anti-Th3P4-type Gd4Sb3 by r²SCAN → atomic volume 29 Å^3/atom
MnZrF6 (No. 194) by r²SCAN+U → atomic volume 18 Å^3/atom
LuPS (No. 129) by r²SCAN → atomic volume 18 Å^3/atom
Cs2NiO3 (No. 63) by r²SCAN → atomic volume 22 Å^3/atom
Cr3Si-type Nb3Pt by GGA-PBE → atomic volume 17 Å^3/atom; vs observed: volume 16.96 Å³/atom (diffraction)
MgBeB (F-43m) by GGA-PBE → atomic volume 12 Å^3/atom
CO2 phase V by HSE → atomic volume 8 Å^3/atom; vs observed: CO2 (Pa-3): volume 14.82 Å³/atom (150 K, diffraction)
MgTiN2 (No. 156) by GGA-PBE → atomic volume 11 Å^3/atom
gamma-Ni, no spin by r²SCAN+rVV10 → atomic volume 10 Å^3/atom; vs observed: Ni (Fm-3m): volume 10.94 Å³/atom (diffraction)
RbTlCl4 (I41/a) by GGA-PBE → atomic volume 36 Å^3/atom
FeOs (No. 221) by r²SCAN → atomic volume 13 Å^3/atom
TaNbOs (No. 107) by r²SCAN → atomic volume 17 Å^3/atom
Ho2Ir5B2 (No. 166) by GGA-PBE → atomic volume 15 Å^3/atom
CoMnO3 (C2/m) by PBE+U → atomic volume 11 Å^3/atom
(ClO2)IrF6 (Pmmn) by r²SCAN+rVV10 → atomic volume 14 Å^3/atom
Ba(N3)2 (No. 70) by r²SCAN → atomic volume 17 Å^3/atom
Ti3TaNb6 (P4mm) by GGA-PBE → atomic volume 18 Å^3/atom
MgClF (No. 198) by r²SCAN → atomic volume 15 Å^3/atom
ScFeC (No. 131) by r²SCAN → atomic volume 14 Å^3/atom
Ti3CuO (No. 63) by r²SCAN → atomic volume 13 Å^3/atom
TiSi5O12 (No. 82) by r²SCAN → atomic volume 20 Å^3/atom
CdI2-type VCl2 (P-3m1) by r²SCAN+U → atomic volume 23 Å^3/atom
ZrTc2 (No. 227) by r²SCAN → atomic volume 17 Å^3/atom; vs observed: ZrTc2 (P63/mmc): volume 17.01 Å³/atom (diffraction)
Ca3Sc7Ge4Si4 (No. 1) by GGA-PBE → atomic volume 21 Å^3/atom
LiFeF4 (No. 71) by r²SCAN+U → atomic volume 13 Å^3/atom
Sr3Fe2TiO9 (No. 123) by r²SCAN → atomic volume 11 Å^3/atom
Ba3CrS5 (P63/mcm) by r²SCAN → atomic volume 25 Å^3/atom
Si2H6S (P42nm) by r²SCAN+rVV10 → atomic volume 15 Å^3/atom; vs observed: Si2H6S (Pbcn): volume 14.48 Å³/atom (diffraction)
V2CrIr4Zn (No. 123) by r²SCAN → atomic volume 14 Å^3/atom
MnBe2P2 (I-42d) by r²SCAN+rVV10 → atomic volume 14 Å^3/atom
PaCo2Si2 (No. 139) by GGA-PBE → atomic volume 15 Å^3/atom
MgS2O7 (No. 14) by r²SCAN → atomic volume 13 Å^3/atom